Computed values

We ran vdW-DF3-opt2 on ZnCo2O4 (Fd-3m) (remark: without LO-TO splitting) and found that its top optical phonon is 694 cm⁻¹. In the lab, ZnCo2O4 (spinel, Fd-3m) shows a highest zone-centre phonon of 686.31 cm⁻¹ (A1g, Raman-active modes only, cation-disordered electrodeposited film).

We ran DFT (PBEsol) on Cr2O3 (R-3c) and found that its energy of formation is -2.0 eV per atom. Measurements on it find a formation enthalpy of -1139.7 kJ/mol (298 K).

When Sc3CrO6 (R-3) is calculated with revTPSS, the net moment is 0.3 μB per atom.

We ran vdW-DF2 on EuSe2 (I4/mcm) and found that its lattice constant a is 6.595 Å and its lattice constant c is 7.921 Å. In experiments on it, a = 6.396, c = 7.859 Å (tetragonal, single crystal, 273 K, single-crystal X-ray diffraction).

When otavite (CdCO3) is calculated with r2SCAN+rVV10, the isotropic shear modulus is 36.5 GPa, the isotropic Young's modulus is 98.8 GPa, the isotropic Poisson's ratio is 0.352, the elastic constant C11 is 202 GPa, the elastic constant C12 is 107 GPa and the elastic constant C13 is 86.8 GPa.

We ran LAK on LaV2Al20 (Fd-3m) and found that its net moment is 0.0 μB per atom.

We ran DFT-LDA on 211 MAX phase V2AlC and found that its volume is 11 Å³ per atom.

When Ba2Cu3O4Cl2 (I4/mmm) is calculated with vdW-DF-cx, the spin moment of Cu is 0.42 μB. Measurements on it find an ordered moment of 0.61 μB (for Cu, 5 K, neutron powder diffraction).

We ran HSE06 hybrid DFT on Ba3GeS5 (Pnma) and found that its lattice constant a is 12.106 Å, its lattice constant b is 9.571 Å and its lattice constant c is 8.691 Å. Experimentally, it has a = 12.053, b = 9.55, c = 8.598 Å (296 K, diffraction, on the paper's own axes).

When ThOS (P4/nmm) (on the r2SCAN structure) is calculated with G0W0 from PBE, the calculated band gap is 2.5 eV. When it is measured, the band gap is 2.22 eV (single crystal, single-crystal optical absorption).

We ran G0W0 and the Bethe-Salpeter equation, for the lowest exciton, which may be dark or indirect on KGaSnSe4 (I222) (geometry optimized at the r²SCAN+rVV10 level) and found that its calculated optical gap is 2.94 eV. In experiments on KGaSnSe4 (γ, cubic, Pa-3), the band gap is 2.1 eV.

When rock-salt EuS is calculated with vdW-DF-cx (remark: without LO-TO splitting), the top optical phonon is 221 cm⁻¹. Experimentally, it has a zone-centre TO phonon of 178 cm⁻¹ (300 K).

When Al2SiO4(OH)2 (Pnma) is calculated with BLYP, the bulk modulus is 140 GPa.

We ran rVV10 on Ni2VGa (Fm-3m) and found that its net moment is 0.0 μB per atom.

We ran r2SCAN meta-GGA on Li4GeS4 (Pnma) and found that its calculated least direct gap is 3.00 eV. As measured, Li4GeS4 (Pnma) has a band gap of 4.13 eV (orthorhombic).

When Nb3Au (Pm-3n) is calculated with revPBE, the longitudinal speed of sound is 4.86 km/s, the transverse speed of sound is 2.35 km/s and the Debye temperature is 292 K. Measurements on it find a Debye temperature of 253 K (by calorimetry).